Computed values

V2SiO5 (Cmc21) by PBE+U → mean atomic volume 11.0 Å³/atom
TaNbP2 (Imm2) by LDA → mean atomic volume 15.3 Å³/atom
AlAu4Ag (P-6m2, no. 187) by PET-OMat-S (machine-learned potential) → mean atomic volume 17.6 Å³/atom
LiScN2O7 (C2) by PBE → mean atomic volume 10.3 Å³/atom
Ti2ZrHfN4 (Cmme, no. 67) by PBE → mean atomic volume 10.9 Å³/atom
Bi2Ga2CaBa (P2/m, no. 10), uniaxial strain ∥ [100]: +1.2% by PBEsol → mean atomic volume 30.6 Å³/atom
ordered CdS0.5Se0.5 (Amm2, no. 38) by rev-vdW-DF2 → mean atomic volume 23.6 Å³/atom
tungsten mononitride (P6_3mc, no. 186) by PBE → mean atomic volume 11.8 Å³/atom; vs experiment: WN (P-6m2): volume 10.23 Å³/atom (diffraction)